DFT results

According to CHGNet 0.3.0 (machine-learned potential), Nb<sub>2</sub>Cu<sub>2</sub>O<sub>7</sub> [#5] (remark: without LO-TO splitting) has a top optical phonon of 828 cm-1.

At the PET-MAD-S 1.6 (machine-learned potential) level, SnSi<sub>3</sub> [#42] (+3.6% [100]/[001] shear strain) (remark: without LO-TO splitting) shows a top optical phonon of 463 cm-1.

According to LDA, CdZnAsI [R3m] (remark: without LO-TO splitting) has a top optical phonon of 272 cm-1.

At the PET-OMat-S (machine-learned potential) level, PdTiSi<sub>4</sub> [#166] (remark: without LO-TO splitting) shows a top optical phonon of 382 cm-1.

At the PBEsol level, half-Heusler PtYSb (under biaxial strain of +2% in the (001) plane, other dimensions fixed) (remark: without LO-TO splitting) shows a top optical phonon of 175 cm-1.

At the LDA level, AlSn [P-6m2] (-3% uniaxial strain along [0001]) (remark: without LO-TO splitting) shows a top optical phonon of 241 cm-1.

According to r2SCAN+D3(BJ)-ATM, trigonal Te [P3121] (+1.6% biaxial strain in the (0001) plane) (remark: without LO-TO splitting) has a top optical phonon of 143 cm-1. In experiments on unstrained Te (P3221), the highest zone-centre phonon is 141 cm⁻¹ (Raman at room temperature).

According to PBEsol, Al<sub>2</sub>ScLaO<sub>6</sub> [#44] (4.5 GPa) (remark: without LO-TO splitting) has a top optical phonon of 773 cm-1.

According to rev-vdW-DF2, MoSnS<sub>2</sub>Se<sub>2</sub> [#187] ((0001) in-plane biaxial strain of +3%) (remark: without LO-TO splitting) has a top optical phonon of 339 cm-1.

According to PBEsol, wurtzite AlN [P63mc] (+2% uniaxial strain along [0001]) (remark: without LO-TO splitting) has a top optical phonon of 701 cm-1. As measured, AlN (F-43m) has a highest zone-centre phonon of 646 cm⁻¹ (film, infrared spectroscopic ellipsometry).

At the PBE level, Al4SbAs3 [P-43m] (remark: without LO-TO splitting) shows a top optical phonon of 376 cm-1.

At the PBEsol level, K<sub>2</sub>Ca<sub>2</sub>AsBi [#99] (remark: without LO-TO splitting) shows a top optical phonon of 208 cm-1.

According to SevenNet-0 (machine-learned potential), V<sub>2</sub>Zr [#227] (at the lattice parameters of ZrFe<sub>2</sub>) (remark: without LO-TO splitting) has a top optical phonon of 240 cm-1.

At the rev-vdW-DF2 level, BN [#42] ((010) in-plane biaxial strain of +0.75%) (remark: without LO-TO splitting) shows a top optical phonon of 1301 cm-1. When unstrained BN (hexagonal, AA' stacking, P63/mmc) is measured, the highest zone-centre phonon is 1366 cm⁻¹ (Raman spectroscopy).

According to PET-OMAD-S (machine-learned potential), Al<sub>2</sub>GaInSb<sub>4</sub> [#25] (4 GPa) (remark: without LO-TO splitting) has a top optical phonon of 338 cm-1.

According to PBE, a sheet of NbWTe4 (+3% biaxial strain in its plane) (remark: without LO-TO splitting) has a top optical phonon of 239 cm-1.

At the PET-OMat-S (machine-learned potential) level, SnGeScSb<sub>3</sub>Te<sub>8</sub> [#6] (remark: without LO-TO splitting) shows a top optical phonon of 211 cm-1.

According to rigid-ion Morse (force field), GeSi3O8 [Pmmm] (remark: without LO-TO splitting) has a top optical phonon of 1023 cm-1.

At the PBE level, cristobalite-type BPO<sub>4</sub> [#82] (-0.5% uniaxial deformation along [110]) (remark: without LO-TO splitting) shows a top optical phonon of 1089 cm-1.

According to GFN1-xTB (tight binding), beta-tin Si (+1.5% uniaxial deformation along [110]) (remark: without LO-TO splitting) has a top optical phonon of 284 cm-1. Experiment gives unstrained Si (diamond cubic, Fd-3m) a highest zone-centre phonon of 520 cm⁻¹ (single crystal, micro-Raman).

According to PET-OMat-S (machine-learned potential), SbGaPAs [#156] (remark: without LO-TO splitting) has a top optical phonon of 355 cm-1.

According to LDA, CoMnSe [#216] (at the lattice parameters of MnCoTe) (remark: without LO-TO splitting) has a top optical phonon of 191 cm-1.

At the SevenNet-l3i5 (machine-learned potential) level, SnGeSi6 [P-42m] (remark: without LO-TO splitting) shows a top optical phonon of 438 cm-1.

At the Stillinger-Weber (force field) level, Cd6S5Se [P-4m2] (remark: without LO-TO splitting) shows a top optical phonon of 381 cm-1.

According to PBE, Ca4BiAs [I4mm] (at 1.5 GPa) (remark: without LO-TO splitting) has a top optical phonon of 234 cm-1.

At the PBEsol level, PbCdS<sub>2</sub> [#59] (at the lattice parameters of MgPbS<sub>2</sub>) (remark: without LO-TO splitting) shows a top optical phonon of 268 cm-1.

According to MACE-MPA-0 (machine-learned potential), IrSnO4 [Cmmm] (remark: without LO-TO splitting) has a top optical phonon of 682 cm-1.

At the PBEsol level, a sheet of GeBi2Te4 (remark: without LO-TO splitting) shows a top optical phonon of 159 cm-1.

According to PET-OMat-S (machine-learned potential), H<sub>12</sub>CrP<sub>4</sub>Cl<sub>2</sub>I [#12] (remark: without LO-TO splitting) has a top optical phonon of 2396 cm-1.

At the MACE-MPA-0 (machine-learned potential) level, InAl5PAs5 [Cm] (remark: without LO-TO splitting) shows a top optical phonon of 385 cm-1.

At the PBE level, CuAgS [#63] ((001) in-plane biaxial strain of +1.5%) (remark: without LO-TO splitting) shows a top optical phonon of 308 cm-1.

According to PBE, cubic perovskite PbSnO3 [Pm-3m] (remark: without LO-TO splitting) has a top optical phonon of 636 cm-1.